* stannite-type Cu₂FeSnSe₄: LDA magnetic moment per atom 0.0 Bohr magnetons per atom
* SnO₂ [Cc, No. 9]: PBE average volume per atom 23 Å³ per atom; vs experiment: SnO2 (P42/mnm): volume 11.91 Å³/atom (diffraction)
* Ti [Fm3̄m, No. 225]: PBE density 4.593 g cm⁻³, average nearest-neighbor distance 2.903 Å, unit-cell edge length a 4.106 Å, Ti-site bond length averaged over the 12 nearest neighbours 2.903 Å; vs experiment: Ti (P63/mmc): density 4.5 g/cm³ (298 K); Ti (fcc, Fm-3m): a = 4.02 Å (film, nanostructure, nanocrystalline, initial growth stage, ion-beam sputtered)
* Ba4Ti2PtO10 [Cmce]: PBE (remark: doubtful) orientationally averaged effective hole mass (harmonic average) 2.288 m0